LiSO3F (C2/m): calculated and measured properties

Volume: calculated: SevenNet-l3i5+D3(BJ) (machine-learned potential) 12.86 Å³/atom; rev-vdW-DF2 12.97 Å³/atom; r²SCAN+rVV10 12.18 Å³/atom; CHGNet 0.3.0+D3(BJ) (machine-learned potential) 12.24 Å³/atom; r²SCAN+D3(BJ) 12.3 Å³/atom; rVV10 12.66 Å³/atom; HSE06+D3(BJ) 12.56 Å³/atom; DFT-r2SCAN 12.99 Å³/atom | expt.: 13.50 Å³/atom (diffraction)